DFT results

half-Heusler AuScSn by PET-MAD-S 1.6 (machine-learned potential) → polycrystalline longitudinal sound velocity 4.135 km s⁻¹, aggregate shear-wave velocity VS 2.224 km s⁻¹, θD from the mean sound velocity 261.9 K
cubic Laves phase HfZn2 by SevenNet-0 (machine-learned potential) → polycrystalline longitudinal sound velocity 3.863 km s⁻¹, aggregate shear-wave velocity VS 1.674 km s⁻¹, θD from the mean sound velocity 220.7 K; vs observed: Debye temperature = 289 K (cubic Laves phase, MgCu2 type, polycrystal, calorimetric, at 0 K, zero field)
rock salt indium nitride by GFN1-xTB (tight binding) → polycrystalline longitudinal sound velocity 5.416 km s⁻¹, aggregate shear-wave velocity VS 3.098 km s⁻¹, θD from the mean sound velocity 421.7 K; vs observed: InN (P63mc): Debye temperature = 660 K (298 K)
zinc blende mercury selenide by MACE-MPA-0 (machine-learned potential) → polycrystalline longitudinal sound velocity 2.780 km s⁻¹, aggregate shear-wave velocity VS 1.335 km s⁻¹, θD from the mean sound velocity 142.1 K; vs observed: Debye temperature = 151 K (zincblende, from elastic constants, low-temperature limit)
dicobalt phosphide in #225 by PET-OMat-S (machine-learned potential) → polycrystalline longitudinal sound velocity 7.148 km s⁻¹, aggregate shear-wave velocity VS 3.938 km s⁻¹, θD from the mean sound velocity 580.3 K
hafnium oxide in #205 by PET-OMAD-S (machine-learned potential) → polycrystalline longitudinal sound velocity 6.103 km s⁻¹, aggregate shear-wave velocity VS 3.225 km s⁻¹, θD from the mean sound velocity 479.0 K; vs observed: HfO2 (P21/c): Debye temperature = 484 K (polycrystal, from elastic constants, from sonic-resonance elastic moduli)
NaCl-type cadmium telluride by DFT (PBEsol) → polycrystalline longitudinal sound velocity 3.407 km s⁻¹, aggregate shear-wave velocity VS 1.728 km s⁻¹, θD from the mean sound velocity 191.8 K; vs observed: CdTe (sphalerite, F-43m): Debye temperature = 158 K (best fit to thermal property data); CdTe (zincblende, F-43m): longitudinal speed of sound = 3.4 km/s (300 K), transverse speed of sound = 1.7 km/s (300 K)
GaInPt in #216 by PET-OMAD-S (machine-learned potential) → polycrystalline longitudinal sound velocity 3.536 km s⁻¹, aggregate shear-wave velocity VS 1.417 km s⁻¹, θD from the mean sound velocity 177.2 K